compound & symmetry & case & functional & atomic volume [Å³/atom] & lab value \\
\hline
ZrMoS4 & P-6m2 & - & r2SCAN+rVV10 & 20 & - \\
TiMo$_3$N$_4$ & #10 & -2.4% equibiaxial strain in (100) & MACE-MPA-0 (machine-learned potential) & 10 & - \\
calcite-type GaBO3 & R-3c & - & DFT-PBEsol & 9 & volume 8.53 Å³/atom (100 K, diffraction) \\
zinc blende indium monoarsenide & - & uniaxially strained by +2% along [001] & DFT-PBEsol & 28 & unstrained InAs (F-43m): volume 27.79 Å³/atom (diffraction) \\